Computed values

According to r2SCAN+rVV10, half-Heusler ScPtSb [F-43m] has a density of 9.47 g/cm³, an energy above competing phases of -250 meV/atom and a cohesive energy of 5.67 eV/atom.
According to the bands' velocities (r2SCAN, with PBEsol's spin-orbit correction), Y3GePo2 [P-3m1] has a plasma energy in r2SCAN, with any correction for spin-orbit coupling of 3.52 eV.
At the G0W0 from r2SCAN level, Rh3Sb [Pm-3m] shows a lifetime of electrons at 2 eV by G0W0 of 6.5 fs, an inelastic mean free path of electrons at 2 eV by G0W0 of 3.7 nm, an inelastic mean free path of electrons at 5 eV by G0W0 of 3.0 nm, a lifetime of holes at 2 eV by G0W0 of 3.1 fs and an inelastic mean free path of holes at 2 eV by G0W0 of 1.0 nm.
At the DFT-r2SCAN level, Zn2Ge2As3P [C2] shows a bulk modulus of 73 GPa.
According to DFT-HSE06, diantimony tritelluride [C2/m] has a computed band gap of 0.61 eV. Experiment gives Sb2Te3 (R-3m) a band gap of 0.28 eV.
At the DFT-HSE06 level, AgCuAl2S4 [I-42m] shows a net magnetic moment of 0.00 μB/atom.
According to r2SCAN+rVV10, Ba4Ge2Te5Se3 [P1] has a volume of 34.8 Å³/atom.
According to DFT-r2SCAN, BaGa2SiSe6 [P1] has a mean linear thermal expansion at 300 K in the full quasi-harmonic approximation by r2SCAN of 15.3 10⁻⁶/K and a share of the positive part of the expansion at 300 K that modes with a negative Grüneisen parameter cancel, by r2SCAN of 0.00 %.
According to DFT-r2SCAN, SrMgCl4 [P2/c] has a volume of 25.3 Å³/atom.
According to DFT-r2SCAN, BiGeTe3 [P-31m] has an electron-phonon coupling λ with 0.1 holes per atom in r2SCAN of 0.19, a logarithmic mean energy of the phonons that couple with 0.1 holes per atom in r2SCAN of 6.0 meV, a superconducting temperature by anisotropic theory with 0.1 holes per atom in r2SCAN of 0.0 K and a superconducting temperature with 0.1 holes per atom in r2SCAN of 0.0 K.
At the DFT-r2SCAN level, gamma-Ba4Ta2O9 [P63/m] (gap: own, wavelength: 589, thickness: 500) shows a computed height of the onset of absorption above the band gap of 0.12 eV, a computed Kane energy of the transition across the least direct gap of 0.14 eV, a refractive index at 589 nm of 1.95 and a birefringence at 589 nm of 0.069.
According to r2SCAN+rVV10, PbY2Si2Se8(100) [Cc] has a surface energy of 0.37 J/m2.
At the r2SCAN+rVV10 level, the (10-11) surface of Cs6HgO2 [P-31m] shows a work function of 1.87 eV.
According to DFT-HSE06, Hf3PtC [Cmcm] has a computed band gap of 0.00 eV.
According to r2SCAN+rVV10, CdGa4As4S [R3m] has a lattice thermal conductivity along a at 300 K by the Boltzmann equation in r2SCAN of 18.45 W/(m K), a lattice thermal conductivity along b at 300 K by the Boltzmann equation in r2SCAN of 18.45 W/(m K), a lattice thermal conductivity along c at 300 K by the Boltzmann equation in r2SCAN of 9.05 W/(m K), a free path beyond which half of the heat is carried at 300 K by the Boltzmann equation in r2SCAN of 79.8 nm, a mean lattice thermal conductivity with one isotope of each element at 300 K by the Boltzmann equation in r2SCAN of 15.68 W/(m K) and a share of the heat-carrying phonons' scattering that is by four-phonon collisions at 300 K by the Boltzmann equation in r2SCAN of 15.3 %.
According to DFT-HSE06, Ge4SeS3 [P-1] has a computed least direct gap of 1.63 eV.
At the a fit to the RPA's screening (on r2SCAN's bands) level, barium metavanadate [C222] shows an inverse range of the screening of 1.32 Å⁻¹.
At the anisotropic Eliashberg theory in r2SCAN level, Zr6CO2 [P-31m] shows a superconducting temperature by anisotropic Eliashberg theory in r2SCAN, with any correction for spin-orbit coupling of 13.5 K.
According to r2SCAN+DMFT at 600 K with J = 1.05 eV and a fixed double counting, paramagnetic, from the conductivity under 0.5 eV, TaMn3 [Fm-3m] (j: 1.05, double counting: fixed, bands: r2scan, kelvin: 600, wavelength: 5000) has a plasma energy of the conductivity under 0.5 eV by DMFT of 4.36 eV.
At the r2SCAN+U level, dinickel orthosilicate [Fd-3m] shows a lowest optical vibration at Γ of 169 cm⁻¹.
According to r2SCAN+rVV10, the (201) surface of Sc4SbTe3 [Cmmm] has a surface energy of 0.61 J/m2.
At the r2SCAN+U with the gap of HSE06 level, tausonite (strontium titanium trioxide) shows a shortest wavelength at which a waveguide's dispersion is anomalous of 704 nm.
According to Boltzmann equation in the hybrid HSE06, HfMoN2 [Pnma] has a share of the lattice thermal conductivity that is tunnelling between modes at 300 K by the Boltzmann equation in HSE06 of 0.90 % and a mean width of the phonons, as a share of their frequency, at 300 K by the Boltzmann equation in HSE06 of 0.81 %.
At the DFT-HSE06 level, PbDy2Te4 [P2/m] shows a density of 6.91 g/cm³ and an energy above competing phases of 28 meV/atom.